Computed values

* orthorhombic SrCa3Cu (Cmcm, orthorhombic): r2SCAN formation energy 0.00 eV per atom
* Ruddlesden-Popper Sr3Fe2O6: r2SCAN with spin-orbit coupling in second variation orbital moment mL of the most magnetic atom calculated with r²SCAN 0.015 μ_B
* O3-potassium chromite, element: Cr: PBEsol+U+V (U and V by linear response) maximum atomic moment m_max within PBEsol+U+V 2.54 μ_B
* tetragonal NaMn4P3 (P4/mmm, tetragonal): r2SCAN magnetic moment per atom 0.00 Bohr magnetons per atom
* tetragonal TlSr2TaO6 (I4/m, tetragonal): DD-r2SCANH with spin-orbit coupling theoretical electronic band gap 4.64 eV
* L12 PdCu3: r2SCAN cell volume per atom 12.4 Å³/atom; vs experiment: volume 12.56 Å³/atom (diffraction)
* Be2MnF6 (C2/c): r2SCAN+U (remark: the magnetic order is undecided) maximum local magnetic moment 4.19 μ_B, magnetisation μ0M 0.55 T, energetic preference for ferromagnetism over the lowest-lying alternative ordering 0.0 meV per magnetic atom
* K3WN3 (Cmcm): HSE06 theoretical electronic band gap 2.49 eV
* orthorhombic GeSiS4 (I222, orthorhombic): HSE06 theoretical electronic band gap 3.32 eV
* Li4GeO4 (P-43m): HSE06 theoretical direct band gap 6.11 eV
* tetragonal Li2MnNiP2 (P4/nmm, tetragonal): r2SCAN magnetic moment per atom 0.00 Bohr magnetons per atom
* cubic ZrPd2Zn (Fm-3m, cubic), compare: structure: LDA against the same structure LDA energy relative to the lower-energy structure reported for its trial 52 meV per atom